Calculated properties

Crystal & Symmetry & System & Method & Remark & Result & observed \\
\hline
Nb1 S3 Se1 W1 & P3m1 & - & PBE+D3(BJ) & - & volume 18.5 Å³ per atom & - \\
Au1 Co1 Cu2 Sn4 & P3m1 & -1% uniaxial strain along [11-20] & PET-OMat-S (machine-learned potential) & - & volume 19.6 Å³ per atom & - \\
CdCl2-type nickel(II) chloride & - & -1% biaxial strain in the (0001) plane & rev-vdW-DF2 & - & lowest optical phonon at the zone centre (negative if imaginary) 169.5 cm⁻¹ & - \\
Li4Sc3Mn3O12 & F222 & - & PBE+U & - & largest spin moment on one atom 3.680 μB & - \\
Sn4 Ta3 Zr3 & Amm2 & - & PBE & - & volume 21.2 Å³ per atom & - \\
Al2 In3 N6 Sc1 & C2 & - & HSE06 & - & theoretical smallest direct gap 3.163 eV & - \\
ordered In0.75Al0.25N & R3m & - & PBEsol & doubtful: the gap is so narrow that the bands may be crossed or inverted & theoretical band gap 0.08 eV & - \\
wurtzite aluminum nitride & - & - & MACE-MPA-0 (machine-learned potential) & - & volume 10.7 Å³ per atom & volume 10.43 Å³/atom (diffraction) \\